Calculated properties

ordered InSe₀.₅S₀.₅ (No. 31), (001)-plane biaxial strain: +0.8% by PBE => CBM effective mass 0.39 m₀
SbAsF₆ (No. 6), strained +5.4% in shear between [100] and [010] by PBE+D3(BJ) (remark: doubtful) => maximum first-shell bond length around fluorine 2.007 Å
Mn2P2O7 (P21/c), -0.8% biaxial strain in the (001) plane by LDA (remark: not the ground state) => harmonic average of the effective mass of holes over crystal directions 1.667 m₀, largest single-site spin moment (m_max) 4.458 μB, strain energy Es 0.864 meV/atom, mean in-plane normal stress in the tension-positive convention -1.369 GPa
2H-SiC (P63mc) by GFN1-xTB (tight binding) (remark: without LO-TO splitting) => maximum zone-center phonon frequency (no LO-TO splitting) 712 cm⁻¹; vs measured: SiC (3-layer polytype, F-43m): highest zone-centre phonon = 795 cm⁻¹ (Raman)
LaScTa2O8 (Cm) by PBEsol => calculated bandgap energy 3.36 eV
RuCo3Cu2 (Pmmm) by PBEsol => cell volume per atom 11.3 Å3/atom
RbMg4YAs4 (P2/m) by MACE-MPA-0 (machine-learned potential) => cell volume per atom 24.9 Å3/atom
zincblende HgTe by Stillinger-Weber (force field) => G_Hill 14.42 GPa, modulus of elasticity (Hill average) 38.86 GPa, stiffness matrix element C11 56.64 GPa, stiffness matrix element C12 35.13 GPa, stiffness matrix element C44 17.55 GPa, ν_VRH 0.347; vs measured: shear modulus = 14.7 GPa, Young's modulus = 39.4 GPa (290 K, Hill average from single-crystal stiffnesses), C11 = 59.7 GPa, C12 = 36.76 GPa (single crystal, 290 K, ultrasonic), C44 = 20.4 GPa (single crystal, 290 K), Poisson's ratio = 0.344 (isotropic average of measured elastic constants)